Calculated properties

Measurements on MgS (Fm-3m) find a volume of 17.61 Å³/atom (diffraction). At the r2SCAN+rVV10 level, wurtzite MgS (space group P6$_3$mc) shows an atomic volume of 22.5 Å³ per atom.
According to LAK, Hf$_2$CoNi (space group Amm2) has a density of electronic states g(E) within roughly 0.4 eV on either side of the Fermi level of 0.702 states/eV per atom.
At the mBEEF level, BaLiAgGa (space group P2/m) (1 + 1 superlattice) shows a density of electronic states g(E) within roughly 0.4 eV on either side of the Fermi level of 0.570 states/eV per atom.
At the DFT-PBEsol level, Hf4AgHgN2 (space group P-6m2) (1 + 1 superlattice) shows an atomic volume of 16.0 Å³ per atom.
At the SOGGA level, Zr4CoRh (space group P4/mmm) (1 + 1 superlattice) (remark: doubtful: it includes the strain energy of another functional's geometry) shows a formation energy of -0.34 eV per atom.
At the DFT (r2SCAN) level, Zr$_2$CdC (space group Cmcm) shows an atomic volume of 17.8 Å³ per atom.
At the DFT-PBEsol level, Zr$_8$Cu$_2$AsP (space group P422) (1 + 1 superlattice) shows a calculated band gap E$_g$ of 0.00 eV.
According to DFT (r2SCAN), TaVMo$_2$Mn$_2$Ge$_2$ (space group P$\bar{4}$m2) (1 + 1 superlattice) (remark: doubtful: it includes the strain energy of another functional's geometry) has a formation energy of -0.05 eV per atom.
At the DFT-PBEsol level, Ga$_4$P$_2$SbAs (space group Cm) (1 + 1 superlattice) shows a formation energy of -0.25 eV per atom.
According to DFT (r2SCAN), SiGe (space group P2$_1$) (4 + 4 superlattice) has a photon energy at which the absorption coefficient reaches 10 μm⁻¹ of 1.521 eV, an optical reflectivity at a wavelength of 589 nm of 56.70 %, a n at 589 nm of 6.433, an extinction coefficient κ (λ = 589 nm) of 2.046, a n at 193 nm of 0.909 and an extinction coefficient κ (λ = 193 nm) of 2.674.
At the DFT (r2SCAN) level, Mo$_4$C$_3$ (space group R$\bar{3}$m) shows a formation energy of 0.00 eV per atom.
According to DFT-PBEsol, RuWCo$_2$ (space group P2/m) (4 + 4 superlattice) has a net magnetic moment μ of 0.10 μ_B/atom.
At the DFT (LDA) level, TaNbFe$_4$Pt$_2$ (space group P4/mmm) (1 + 1 superlattice) (remark: doubtful: it includes the strain energy of another functional's geometry) shows a formation energy of -0.33 eV per atom.
According to PET-MAD-S 1.6 (machine-learned potential), V$_4$C$_2$SnGe (space group P$\bar{6}$m2) (1 + 1 superlattice) has an elastic Debye temperature θ$_D$ of 506.1 K.
At the DFT-PBEsol level, YSe2 (space group Immm) shows a n at 193 nm of 1.832 and an extinction coefficient κ (λ = 193 nm) of 2.291.
According to PET-MAD-S 1.6 (machine-learned potential), Ti3Sn (space group Cmcm) has a formation energy of -0.33 eV per atom.
According to DFT-PBEsol, Ta3Ga (space group Cmcm) has an optical reflectivity at a wavelength of 589 nm of 53.23 %, a n at 589 nm of 3.339 and a n at 193 nm of 1.619.
At the DFT (r2SCAN) level, MgZrCo2Ni2 (space group P-4m2) (2 + 2 superlattice) shows a net magnetic moment μ of 0.46 μ_B/atom.
At the DFT (r2SCAN) level, BaPdRuSiGe (space group C222) (1 + 1 superlattice) shows a formation energy of -0.67 eV per atom.
According to DFT (r2SCAN), Gd$_2$SbO$_2$ (space group I4/mmm) has a formation energy of -2.89 eV per atom.
At the mBJ level, InGaP2 (space group P-421m) (2 + 2 superlattice) shows a hole effective mass (harmonic mean over directions) of 0.382 m_0.
At the DFT-PBEsol level, Al$_2$SbAs (space group P$\bar{6}$m2) (3 + 3 superlattice) shows a density of electronic states g(E) within roughly 0.4 eV on either side of the Fermi level of 0.340 states/eV per atom, a G$_H$ of 28.01 GPa, an E$_{VRH}$ of 74.83 GPa, a Voigt-Reuss-Hill Poisson ratio ν$_{VRH}$ of 0.336, a longitudinal sound velocity v$_l$ (polycrystalline) of 4.731 km/s and a transverse wave speed c$_T$ in a polycrystalline solid of 2.352 km/s.
At the r2SCAN+D3(BJ) level, a free-standing 2D crystal of Sc$_2$Se$_3$ (two layers, parallel, Se over Sc) shows an E$_{vac}$ − E$_{VBM}$ of 6.65 eV.
At the rSCAN level, Co$_2$ZrSiGe (space group Cmmm) (1 + 1 superlattice) shows a density of electronic states g(E) within roughly 0.4 eV on either side of the Fermi level of 0.575 states/eV per atom.